DFT results

MnGeF4 (No. 15); HSE06 hybrid DFT; hole effective mass (harmonic mean over directions) 2.454 mₑ; largest atomic spin magnetic moment 4.431 μB
Hf3Zr3PdSb2 (No. 189); WC (remark: doubtful: it includes the strain energy of another functional's geometry); formation energy per atom -0.62 eV per atom
Sr2Mn4Si3Ge (No. 38), 4 GPa; r2SCAN meta-GGA (remark: doubtful: the run may have ended in a false, metastable or unconverged electronic or spin state); N(E) within ~0.2 eV of E_F 0.490 states/eV per atom; DOS spin polarization near E_F -28.85 %; largest atomic spin magnetic moment 2.596 μB
Cs2KHTe2O8 (No. 12); evGW0@r2SCAN; calculated band-gap energy 6.61 eV
HfW4Si3C8 (No. 156), +1.5% biaxial strain parallel to (0001); SevenNet-0 (machine-learned potential) (remark: doubtful: it relaxed to a cell whose proportions differ from the given one's by over 8%); cell volume per atom 11.4 A^3/atom
WMo2ReS8, free-standing 2D crystal; r2SCAN meta-GGA; workfunction 4.22 eV
CuAl2-type FeGe2, sheared by +1.5% between the [110] and [001] axes; DFT (PBEsol); net magnetization 0.36 μB/atom
AgGaP2Se6 (No. 163), +1% biaxial strain parallel to (0001); CHGNet 0.3.0+D3(BJ) (machine-learned potential) (remark: doubtful: it relaxed to a cell whose proportions differ from the given one's by over 8%); cell volume per atom 21.8 A^3/atom; vs measured: unstrained AgGaP2Se6 (P-31c): volume = 23.44 Å³/atom (diffraction)
SnSe3 (No. 129); DFT (PBEsol); cell volume per atom 24.1 A^3/atom
Mn (P63/mmc), at 15 GPa; r2SCAN meta-GGA; volume change -4.336 %
Cd2LaNi (No. 63), uniaxially strained by -0.75% along [010]; r2SCAN meta-GGA; cell volume per atom 21.6 A^3/atom
HfZrV2O8 (P422); r2SCAN meta-GGA; formation energy per atom -3.22 eV per atom
Pt4AgPdSi2 (No. 8); PET-OMAD-S (machine-learned potential) (remark: without LO-TO splitting); top zone-centre optical mode 363 cm^-1
Ga4NP2As (No. 8), uniaxially strained by -1.5% along [001]; r2SCAN meta-GGA; energy difference ΔE with respect to the unstrained lattice 2.005 meV atom⁻¹; uniaxial normal stress (compression negative) -2.347 GPa
MnCuCoAl (No. 216); DFT (PBEsol); bulk modulus B_0 164 GPa
Ni6SiGe (No. 166), uniaxially strained by +1% along [0001]; MACE-MPA-0 (machine-learned potential); cell volume per atom 11.2 A^3/atom
Ti2TaNbNi2Ge10 (No. 139); SevenNet-l3i5 (machine-learned potential); cell volume per atom 16.5 A^3/atom
D03 Fe3Al; HISS (remark: doubtful: the cells may be in different spin or electronic states, so their differences needn't come from the stated change); cell volume per atom 12.8 A^3/atom
Y3Au4As4 (No. 71); PET-OMat-S (machine-learned potential) (remark: without LO-TO splitting); top zone-centre optical mode 195 cm^-1
HfTiIr6 (No. 225); r2SCAN meta-GGA; cell volume per atom 14.9 A^3/atom
Sc3In3WO12 (No. 146); G0W0+BSE; E_b (lowest direct exciton) 0.893 eV; E_opt (first bright exciton) 4.377 eV; n at 589 nm including e–h interaction 2.283
Ti2FeCo (P4/mmm); vdW-DF2; N(E) within ~0.2 eV of E_F 0.765 states/eV per atom; mean magnitude of the group velocity on the Fermi surface 2.944 10⁵ m/s; DOS spin polarization near E_F 37.66 %; largest atomic spin magnetic moment 0.665 μB
Ta2NbN3 (No. 174), +0.75% biaxial strain parallel to (0001); PET-OMat-S (machine-learned potential); energy difference ΔE with respect to the unstrained lattice 2.515 meV atom⁻¹; average in-plane stress (σ_xx + σ_yy)/2 (tensile > 0) 4.601 GPa
Sr2NiO3Br (P4/nmm); DFT (PBEsol); isotropic aggregate V_S 2.257 km/s; Θ_D (elastic) 293.4 K
TiFePd2 (I4/mmm); SevenNet-l3i5 (machine-learned potential); cell volume per atom 14.3 A^3/atom
WS2 (No. 187), 1.5 GPa; HSEsol; average electron effective mass 0.54 mₑ
W5Mo4 (No. 139), uniaxially strained by +3% along [110]; r2SCAN meta-GGA; N(E) within ~0.2 eV of E_F 0.464 states/eV per atom; energy difference ΔE with respect to the unstrained lattice 15.51 meV atom⁻¹; uniaxial normal stress (compression negative) 10.49 GPa
InGaBi2 (No. 122), (001)-plane biaxial strain: +3.6%, cell clamped out of plane; DFT (PBEsol); N(E) within ~0.2 eV of E_F 0.115 states/eV per atom; energy difference ΔE with respect to the unstrained lattice 21.23 meV atom⁻¹; average in-plane stress (σ_xx + σ_yy)/2 (tensile > 0) 2.644 GPa
PtCoCu6 (No. 123); DFT (PBEsol); cell volume per atom 11.8 A^3/atom
MoSTe (Imma); AM05; N(E) within ~0.2 eV of E_F 0.874 states/eV per atom
TlNiScF6 (P312); PBEsol+DMFT; maximum dynamically screened moment of a d shell in the paramagnetic state 1.931 μB; instantaneous d-shell moment (maximum over sites) 1.949 μB
PtCu6In (No. 187); AM05; N(E) within ~0.2 eV of E_F 0.348 states/eV per atom